First-principles data

According to PBEsol, gahnite (ZnAl2O4) (+3% (001) biaxial strain) has an electron effective mass of 0.32 electron masses.
At the r2SCAN level, T2-Mo5B2Si (+1.2% (001) biaxial strain) shows a lattice constant a of 6.094 Å, a lattice constant c of 10.97 Å, a density of 8.629 g/cm³, a mean distance to the nearest neighbour of 2.318 Å, a shortest distance from B to its first shell of neighbours of 2.105 Å and a longest distance from B to its first shell of neighbours of 2.420 Å. In the lab, unstrained Mo5B2Si (I4/mcm) shows a = 6.027, c = 11.067 Å. In the lab, unstrained Mo5B2Si (T2, tetragonal D8, I4/mcm) shows a density of 8.8 g/cm³.
According to RPBE, cubic Ba2MnMoO6 (space group Fm-3m) (+3% (001) biaxial strain) has a magnetic moment of 0.42 μB per atom.
At the PBE+U level, trigonal SrCr2Si2O8 (space group P-3c1) shows a formation energy of -2.79 eV per atom.
At the r2SCAN+rVV10 level, Sn2SSe (space group Pmm2) shows a volume of 25.8 Å³ per atom.
At the PW91 level, hexagonal V3Cu3Sn2 (space group P-6m2) shows a calculated band gap of 0.00 eV.
According to PBEsol, tetragonal NbZr2O6 (space group I4/mmm) has a volume of 10.6 Å³ per atom.
According to MACE-MPA-0 (machine-learned potential), hexagonal TiSiC2 (space group P6_3mc) has a shear modulus (Hill average) of 56.73 GPa, a Young's modulus (Hill average) of 149.3 GPa, an elastic constant C11 of 293.3 GPa, an elastic constant C12 of 135.0 GPa, an elastic constant C13 of 114.1 GPa and an elastic constant C33 of 112.5 GPa.
At the PBE level, trigonal HfTaVN3 (space group P3m1) shows a calculated band gap of 0.00 eV.
According to PBEsol, cubic CuCo5S8 (space group F-43m) (+1% (111) biaxial strain) has a density of states within about 0.4 eV of the Fermi level of 0.564 states/eV per atom, an energy relative to the unstrained cell of 1.603 meV/atom and a mean in-plane stress, positive in tension of 1.896 GPa.
At the r2SCAN level, orthorhombic Pt5CoAl6 (space group Cmmm) (remark: doubtful: it relaxed to a cell whose proportions differ from the given one's by over 8%) shows a volume of 14.0 Å³ per atom.
According to PBEsol, InAlNSb (space group Pmm2) has a volume of 20.7 Å³ per atom.
At the PET-MAD-S 1.6 (machine-learned potential) level, cubic Na3AsSe3 (space group P2_13) ((001)-plane biaxial strain: +2.4%, cell clamped out of plane) shows an energy relative to the unstrained cell of 3.990 meV/atom and a mean in-plane stress, positive in tension of 0.975 GPa.
At the rev-vdW-DF2 level, InPbS (space group R-3m) (at 2 GPa) shows a volume of 27.5 Å³ per atom.
According to PBE+U, rhombohedral Sr3CoAlO6 (space group R-3c) has a volume of 12.7 Å³ per atom.
At the PBE level, MnTe (space group P63/mmc) (at 1 GPa) shows a mean Fermi velocity of 3.270 10⁵ m/s and a largest spin moment on one atom of 3.735 μB. Measurements on MnTe (NiAs type, P63/mmc) at ambient pressure find an ordered moment of 5 μB (for Mn).